Calculated properties

Within GLLB-SC, B3 AlP is found to have a calculated band gap of 2.8 eV. Experiment gives AlP (F-43m) a band gap of 2.42 eV (zincblende, 300 K, indirect).
W3Mo (Fm-3m) (+2% biaxial strain in (001), no Poisson relaxation) was studied in optB88-vdW (remark: doubtful: the k-mesh, or the interpolation on it, may be too coarse), where its DOS within ~0.2 eV of EF equals 0.531 states/eV per atom and its average Fermi velocity equals 4.969 10⁵ m/s.
Within MS2, NbTaLi2O6 (P4/m) (at a pressure of 20 GPa) is found to have an electron effective mass of 0.47 m_e.
TaY3O7 (Cmcm) (at a pressure of 8 GPa) was studied in PBEsol, where its volume per atom equals 12 Å^3/atom. Experiment gives TaY3O7 (C2221) at ambient pressure a volume of 13.17 Å³/atom (diffraction).
Within PBE, high quartz (SiO2) (+3% (0001) biaxial strain) is found to have a calculated direct band gap of 5.731 eV. When unstrained SiO2 (P42/mnm) is measured, the optical gap is 8.75 eV (single crystal, 290 K, optical absorption threshold).
cubic perovskite MoPbO3 was studied in SevenNet-0 (machine-learned potential), where its second-order elastic constant C11 equals 129.7 GPa, its second-order elastic constant C12 equals 168.5 GPa and its second-order elastic constant C44 equals 25.57 GPa.
B1 AlN was studied in GW (G₀W₀@PBE), where its calculated direct band gap equals 7.169 eV. Experimentally, AlN (F-43m) has a smallest direct gap of 5.93 eV (film, spectroscopic ellipsometry).
Within SCAN, NbBaAsO6 (P312) is found to have a volume per atom of 15 Å^3/atom.
Within SevenNet-0+D3(BJ) (machine-learned potential), ZnCdTe2 (R3m) (-3% (0001) biaxial strain) is found to have a strain energy Es of 11.65 meV atom⁻¹ and an average in-plane normal stress (+ tensile, − compressive) of -2.019 GPa.
Within PET-OMat-S (machine-learned potential), TiZr2HfO8 (C222) (+1.6% [001] uniaxial strain) is found to have a lowest ω_opt(Γ) (< 0 if imaginary) of 98.45 cm^-1.
Within PBE+D3(BJ), InAlAsBi (R3m) is found to have a volume per atom of 31 Å^3/atom.
Pb5S4Se (I4/mmm) (at a pressure of 4.5 GPa) was studied in PBE, where its calculated band gap equals 0.2 eV.
Zr2NCl (P-6m2) was studied in RPBE, where its calculated band gap equals 0.0 eV.
SnIn5AgCu (P4mm) (at a pressure of 1 GPa) was studied in r2SCAN (remark: doubtful), where its DOS within ~0.2 eV of EF equals 0.331 states/eV per atom.
B19 IrMo (+1% [010] uniaxial strain) was studied in PBEsol, where its volume per atom equals 15 Å^3/atom. Measurements on unstrained IrMo (Pmma) find a volume of 14.64 Å³/atom (diffraction).
CdZnTiSe4 (I-4) (+3% biaxial strain in the (001) plane, other dimensions held) was studied in PBEsol (remark: doubtful), where its electron effective mass equals 0.80 m_e.
AuSbO2 (R-3m) was studied in MACE-MPA-0 (machine-learned potential), where its arithmetic mean of the Voigt and Reuss shear moduli equals 15.24 GPa, its Hill-averaged Young's modulus equals 42.76 GPa, its second-order elastic constant C11 equals 81.05 GPa, its second-order elastic constant C12 equals 54.37 GPa, its second-order elastic constant C13 equals 66.51 GPa and its second-order elastic constant C33 equals 180.7 GPa.
Ru3Sr2BaO9 (P4/mmm) (+0.8% (100) biaxial strain) was studied in PBEsol, where its volume per atom equals 12 Å^3/atom.
BiSbSeTe2 (Pm) was studied in PBE+D3(BJ), where its volume per atom equals 31 Å^3/atom.
cubic TiSrO3 (Pm-3m) (-4.5% (001) biaxial strain) was studied in PBE, where its strain energy Es equals 64.13 meV atom⁻¹ and its average in-plane normal stress (+ tensile, − compressive) equals -20.22 GPa.
wurtzite InSb (P63mc) was studied in LDA (remark: without LO-TO splitting), where its ω_max(Γ) equals 186 cm^-1. Experimentally, InSb (zinc blende, F-43m) has a highest zone-centre phonon of 180 cm⁻¹ (Raman spectroscopy).
Ti2AlAuO6 (Pmm2) (at a pressure of 5 GPa) was studied in PET-MAD-S 1.6 (machine-learned potential), where its volume per atom equals 11 Å^3/atom.
Within PBE, MnTaSb (Pnma) is found to have a highest spin magnetic moment among all atomic sites of 0.000 Bohr magnetons.
SnGeSb2Te5 (R3m) (-2.4% (0001) biaxial strain) was studied in r²SCAN+rVV10, where its cell parameter a equals 4.172 Å, its lattice constant c equals 55.59 Å, its calculated density equals 6.379 g/cc, its average nearest-neighbor distance equals 2.947 Å, its d_min(Sn–first shell) equals 2.924 Å and its longest Sn–X distance (X = first-shell neighbor) equals 2.924 Å. As measured, unstrained SnGeSb2Te5 (trigonal, P-3m1) has a density of 6.46 g/cm³ (X-ray density).
SnSi6C7 (I-4m2) was studied in PBE, where its volume per atom equals 11 Å^3/atom.
CaMg2Sb2 (P-3m1) (+1% uniaxial strain along [11-20]) was studied in HSE06@PBE, where its calculated direct band gap equals 1.903 eV.
TiPbO3 (Pm-3m) (at a pressure of 5 GPa) was studied in revTPSS, where its arithmetic mean of the Voigt and Reuss shear moduli equals 111.1 GPa, its Hill-averaged Young's modulus equals 283.8 GPa, its second-order elastic constant C11 equals 376.8 GPa, its second-order elastic constant C12 equals 130.4 GPa and its second-order elastic constant C44 equals 103.7 GPa. As measured, TiPbO3 (P4mm) at ambient pressure has a Young's modulus of 81 GPa (298 K). As measured, TiPbO3 (cubic paraelectric, Pm-3m) at ambient pressure has a C11 of 234 GPa (783 K) and a C44 of 62 GPa (783 K).
Within PBEsol, PdPtFeMn (P4mm) is found to have a calculated density of 12.28 g/cc, an average nearest-neighbor distance of 2.615 Å, a cell parameter a of 3.163 Å, a lattice constant c of 5.575 Å and an average Pd-site bond length (14 nearest neighbors) of 2.823 Å.
wurtzite BeO (+2% [11-20] uniaxial strain) was studied in PBE, where its calculated band gap equals 7.3 eV. As measured, unstrained BeO (wurtzite, P63mc) has a band gap of 10.6 eV.
Within PET-OMat-S (machine-learned potential), Al4AgNi2Ir (P4/mmm) is found to have a volume per atom of 14 Å^3/atom.
dhcp Cu (under uniaxial strain of +1.5% in the [11-20] direction, other dimensions fixed) was studied in LDA, where its average nearest-neighbor distance equals 2.491 Å, its d_min(Cu–first shell) equals 2.491 Å and its longest Cu–X distance (X = first-shell neighbor) equals 2.526 Å.
Na2Cs3Br5 (I4/mmm) was studied in r2SCAN, where its E_f equals -1.9 eV per atom.